{"compound": "Ge3C2", "space_group": "Cm", "method": "r2SCAN meta-GGA", "remark": "doubtful: it includes the strain energy of another functional's geometry", "formation energy [eV per atom]": 0.82}
{"compound": "ordered SnS1.5Se0.5", "space_group": "Pmc21", "system": "2D sheet, 2L", "method": "revPBE+D3(BJ)", "cleavage energy [J/m²]": 0.57}
{"compound": "Heusler SnNi2Li", "system": "(110) facet, thickness t = 10.6 Å", "method": "r2SCAN meta-GGA", "density of states within about 0.2 eV of the Fermi level [states/eV per atom]": 0.625}
{"compound": "Mg3ZnO4", "space_group": "P4/mmm", "system": "(110) surface, 10.6 Å film", "method": "DFT-LDA", "ionization potential [eV]": 5.12}
{"compound": "Pb2Si3C5", "space_group": "C2", "system": "(100) facet, thickness t = 3.7 Å", "method": "DFT (PBE)", "electron affinity [eV]": 3.66}
{"compound": "Ru", "system": "(0001) facet, thickness t = 6.4 Å", "method": "PET-MAD-S 1.6 (machine-learned potential)", "surface energy [J/m²]": 2.83}
{"compound": "WNbTaSi6", "space_group": "P2", "system": "Ge_Si (next to 1 Nb, 9 Si, 1 Ta and 3 W), 1/24 substitution", "method": "r2SCAN meta-GGA", "density of states within about 0.4 eV of the Fermi level [states/eV per atom]": 0.276}
{"compound": "InScO3", "space_group": "R3c", "system": "Ce substituting for In, 1 in 8", "method": "r²SCAN+rVV10", "net spin moment of the cell [μB]": 0.926, "largest spin moment on one atom [μB]": 0.837}
{"compound": "MgBrI", "system": "Te_I in a sheet, 1/12 substitution", "method": "DFT (PBEsol)", "theoretical widest gap near the Fermi level [eV]": 2.905, "theoretical gap between filled and empty levels [eV]": 0.000}
{"compound": "half-Heusler ZrCoSb", "space_group": "F-43m", "system": "(110) surface, 8.6 Å film", "method": "r2SCAN meta-GGA", "mean distance to the nearest neighbour [Å]": 2.509, "distance between the film's outermost nuclei [Å]": 6.757, "shortest distance between two atoms [Å]": 2.410}
{"compound": "YCl3", "space_group": "C2/m", "method": "PBE+D3(BJ)", "volume [Å³ per atom]": 30.0, "expt.": "volume = 31.05 Å³/atom (diffraction)"}
{"compound": "ordered Hf0.5Zr0.5O2", "space_group": "P21/c", "system": "neutral v_Zr, 36-atom cell, μ_i = μ_i(pure element)", "method": "DFT (PBEsol)", "formation energy [eV]": 17.44}
{"compound": "Ge", "system": "(001) facet, hydrogen-terminated film, 10.0 Å thick", "method": "PBE+D3(BJ)", "remark": "doubtful: it includes the strain energy of another functional's geometry", "surface energy relative to the bulk and H2 molecules [J/m²]": 0.784}
{"compound": "B19 IrW", "system": "(001) facet, thickness t = 14.6 Å", "method": "DFT (PBE)", "mean distance to the nearest neighbour [Å]": 2.720, "distance between the film's outermost nuclei [Å]": 12.66, "shortest distance between two atoms [Å]": 2.697}
{"compound": "AlBN2", "space_group": "Cm", "system": "(010) facet, thickness t = 6.7 Å", "method": "DFT (PBEsol)", "surface energy [J/m²]": 2.15}
{"compound": "monoclinic GeP", "system": "2D sheet, 1-layer", "method": "rev-vdW-DF2", "mean electron effective mass [electron masses]": 0.27}
{"compound": "cassiterite (SnO2)", "system": "neutral v_Sn, supercell of 24 atoms, under oxygen-rich conditions", "method": "MACE-MPA-0+D3(BJ) (machine-learned potential)", "formation energy [eV]": 6.51}
{"compound": "WMo", "space_group": "C2/m", "system": "neutral Mo vacancy (next to 4 Mo and 4 W), 24-atom cell", "method": "r2SCAN meta-GGA", "mean outward shift of the defect site's first shell of neighbours [Å]": -0.011, "largest shift of a host atom [Å]": 0.042}
{"compound": "ZrHfYLi", "space_group": "P3m1", "method": "r2SCAN meta-GGA", "density of states within about 0.4 eV of the Fermi level [states/eV per atom]": 1.027}
{"compound": "CrCl3", "space_group": "C2/m", "system": "sheet, 2 layers", "method": "vdW-DF", "theoretical band gap [eV]": 1.66, "expt.": "CrCl3 (C2/m): band gap = 2.68 eV (film, 1 layer, 4.3 K, scanning tunnelling spectroscopy)"}
{"compound": "ordered In0.5Ga0.5N", "space_group": "Pmc21", "method": "PBEsol+D3(BJ)", "theoretical smallest direct gap [eV]": 0.365, "expt.": "In0.5Ga0.5N (alloy, wurtzite, P63mc): band gap = 1.75 eV (film, 295 K, optical absorption)"}
{"compound": "ordered In0.6Al0.4P0.6As0.4", "space_group": "Cm", "system": "neutral P_In (site 2 of 3), 30-atom cell, μ_i = μ_i(pure element)", "method": "r2SCAN meta-GGA", "formation energy [eV]": 2.82}
{"compound": "Fe2SrAs2", "space_group": "I4/mmm", "system": "(100) facet, thickness t = 7.9 Å", "method": "r2SCAN meta-GGA", "remark": "doubtful: it includes the strain energy of another functional's geometry", "surface energy [J/m²]": 0.49}
{"compound": "GeSiP2", "space_group": "Cm", "system": "sheet, 1 layer", "method": "PBE+D3", "theoretical smallest direct gap [eV]": 1.790}
{"compound": "tetradymite-type Sb2SeTe2", "method": "PBE+D3(BJ)", "volume [Å³ per atom]": 29.6, "expt.": "volume = 30.32 Å³/atom (302 K, diffraction)"}
{"compound": "HgTe", "space_group": "P3221", "system": "I substituting for Te, under +2.25% of biaxial strain in the (0001) plane, 1 in 12", "method": "DFT (PBEsol)", "remark": "doubtful", "substitution energy [eV]": -0.09}
{"compound": "ordered Hf0.25Zr0.75O2", "space_group": "P-4m2", "system": "Y_Zr (site 1 of 2), 8.33% Y substitution", "method": "DFT (PBE)", "lattice constant a [Å]": 3.632, "lattice constant c [Å]": 10.54, "mean distance from the doped site to its 4 nearest neighbours [Å]": 2.256, "change in volume per atom [%]": 0.987}
{"compound": "ordered GaP0.5As0.5", "space_group": "P3m1", "method": "DFT-LDA", "theoretical widest gap near the Fermi level [eV]": 0.869, "theoretical gap between filled and empty levels [eV]": 0.869, "expt.": "GaP0.5As0.5 (alloy, F-43m): band gap = 2.05 eV"}
{"compound": "MoGe2", "space_group": "Pnma", "system": "(100) surface, 6.3 Å film", "method": "DFT (PBEsol)", "work function [eV]": 4.79}
{"compound": "TiSiO4", "space_group": "F-43m", "method": "r2SCAN meta-GGA", "remark": "doubtful: the cell's symmetry or starting geometry may have kept it from a lower structure", "mean electronic relative permittivity": 2.460}
{"compound": "ordered Zr0.5Ti0.5Si", "space_group": "Pmc21", "system": "As_Si (next to 2 Si, 3 Ti and 4 Zr), 1/16 substitution", "method": "DFT (PBEsol)", "substitution energy [eV]": 0.25}
{"compound": "AlInS3", "space_group": "R3c", "system": "(11-20) facet, thickness t = 12.6 Å", "method": "PBE0@PBE", "ionization potential [eV]": 7.16}